Computed values

AgMnSe2 (#122) was studied in PBEsol+SOC (remark: not the ground state), where its density of states N(E) averaged over approximately EF ± 0.2 eV equals 0.900 states/eV per atom, its maximum local spin moment equals 3.691 μ_B and its largest single-atom μ_orb (magnitude) equals 0.028 μ_B. B11 TiAg (+2.4% strain applied along the [110] axis) was studied in DFT-PBEsol, where its density of states N(E) averaged over approximately EF ± 0.2 eV equals 0.429 states/eV per atom, its average Fermi velocity equals 3.929 10⁵ m/s, its strain energy Es equals 2.291 meV atom⁻¹ and its applied uniaxial stress (σ > 0 for tension) equals 1.817 GPa. Ir2PtNi (#119) (+1.5% (001) biaxial strain) was studied in DFT-PBEsol, where its density of states N(E) averaged over approximately EF ± 0.2 eV equals 1.195 states/eV per atom, its average Fermi velocity equals 3.338 10⁵ m/s, its strain energy Es equals 9.159 meV atom⁻¹ and its average of the two in-plane principal stresses (tension taken as positive) equals 6.937 GPa. Ti3WCN (#44) was studied in DFT (r2SCAN), where its density of states N(E) averaged over approximately EF ± 0.2 eV equals 0.406 states/eV per atom, its ħω_p (directional average) equals 3.330 eV and its directionally averaged resistivity–mean free path product equals 17.29 10⁻¹⁶ Ω m². TiCu3S4 (#215) was studied in optB88-vdW (remark: doubtful: the average over energy may be far from the value at the Fermi level itself, and can even change the other way), where its density of states N(E) averaged over approximately EF ± 0.2 eV equals 1.031 states/eV per atom. AuCuCoSn (#156) (pressurized to 15 GPa) was studied in DFT (LDA), where its density of states N(E) averaged over approximately EF ± 0.2 eV equals 0.576 states/eV per atom and its average Fermi velocity equals 3.846 10⁵ m/s. MgRhCu2 (#139) was studied in TPSS, where its density of states N(E) averaged over approximately EF ± 0.2 eV equals 0.553 states/eV per atom and its average Fermi velocity equals 4.294 10⁵ m/s. V5Ni (#10) (+1% (001) biaxial strain) was studied in DFT (r2SCAN), where its density of states N(E) averaged over approximately EF ± 0.2 eV equals 1.198 states/eV per atom. Ba2HfTiRh2P4 (#21) was studied in DFT (r2SCAN), where its density of states N(E) averaged over approximately EF ± 0.2 eV equals 0.393 states/eV per atom. MoPd3 (P63/mmc) was studied in HSEsol+SOC, where its density of states N(E) averaged over approximately EF ± 0.2 eV equals 0.650 states/eV per atom. Within DFT (r2SCAN), Ti2Re (P-3m1) is found to have a density of states N(E) averaged over approximately EF ± 0.2 eV of 0.905 states/eV per atom, an average Fermi velocity of 3.133 10⁵ m/s, a ħω_p (directional average) of 4.457 eV, an in-plane Drude plasma frequency of 3.600 eV, a c-axis unscreened plasma energy of 5.804 eV and a directionally averaged resistivity–mean free path product of 10.25 10⁻¹⁶ Ω m². MoPt2 (Fd-3m) was studied in DFT-PBEsol (remark: doubtful), where its density of states N(E) averaged over approximately EF ± 0.2 eV equals 0.596 states/eV per atom. L12 PdCu3 (Pm-3m) (at 4.5 GPa) was studied in r2SCAN-L, where its density of states N(E) averaged over approximately EF ± 0.2 eV equals 0.376 states/eV per atom and its average Fermi velocity equals 7.034 10⁵ m/s. Os2S5 (#12) was studied in DFT (LDA) (remark: doubtful), where its density of states N(E) averaged over approximately EF ± 0.2 eV equals 0.388 states/eV per atom. Within DFT (r2SCAN), WSi2C3 (#44) (+1.5% axial strain along [001] at fixed cross-section) is found to have a density of states N(E) averaged over approximately EF ± 0.2 eV of 0.367 states/eV per atom, a strain energy Es of 2.778 meV atom⁻¹ and an applied uniaxial stress (σ > 0 for tension) of 5.165 GPa. Ag5In (C2/m) was studied in DFT-PBEsol, where its density of states N(E) averaged over approximately EF ± 0.2 eV equals 0.298 states/eV per atom. Within PBEsol+SOC, L12 TaRh3 (Pm-3m) is found to have a density of states N(E) averaged over approximately EF ± 0.2 eV of 0.518 states/eV per atom and an average Fermi velocity of 5.326 10⁵ m/s. Within DFT (LDA), Al2BiSbTe4 (#10) is found to have a density of states N(E) averaged over approximately EF ± 0.2 eV of 0.449 states/eV per atom. B2 RhY (#221) was studied in optB88-vdW (remark: doubtful), where its density of states N(E) averaged over approximately EF ± 0.2 eV equals 0.374 states/eV per atom and its average Fermi velocity equals 3.544 10⁵ m/s. Within rev-vdW-DF2, IrPdCuGa (F-43m) (-1% biaxial strain in the (001) plane) is found to have a density of states N(E) averaged over approximately EF ± 0.2 eV of 0.337 states/eV per atom, an average Fermi velocity of 5.815 10⁵ m/s, a strain energy Es of 1.311 meV atom⁻¹ and an average of the two in-plane principal stresses (tension taken as positive) of -1.479 GPa. Ta2MoN3 (#155) (+2% axial strain along [0001] at fixed cross-section) was studied in rev-vdW-DF2, where its density of states N(E) averaged over approximately EF ± 0.2 eV equals 0.410 states/eV per atom, its strain energy Es equals 9.678 meV atom⁻¹ and its applied uniaxial stress (σ > 0 for tension) equals 14.56 GPa. Within r2SCAN+SOC, Au3ZnGa2 (#123) is found to have a density of states N(E) averaged over approximately EF ± 0.2 eV of 0.261 states/eV per atom. NiPt (R-3m) (+0.75% biaxial strain in the (10-10) plane) was studied in DFT-PBEsol, where its density of states N(E) averaged over approximately EF ± 0.2 eV equals 1.488 states/eV per atom, its average Fermi velocity equals 3.323 10⁵ m/s, its spin polarization ratio near the Fermi energy equals -64.82 %, its maximum local spin moment equals 0.772 μ_B, its strain energy Es equals 1.911 meV atom⁻¹ and its average of the two in-plane principal stresses (tension taken as positive) equals 3.043 GPa. In experiments on unstrained Ni0.5Pt0.5 (alloy, Fm-3m), the ordered moment is 0.28 μB (for Ni, magnetic diffuse neutron scattering). Within rev-vdW-DF2, WRuCoNi (#47) (+2% (001) biaxial strain) is found to have a density of states N(E) averaged over approximately EF ± 0.2 eV of 0.806 states/eV per atom, an average Fermi velocity of 2.609 10⁵ m/s, a spin polarization ratio near the Fermi energy of -30.38 % and a maximum local spin moment of 0.552 μ_B.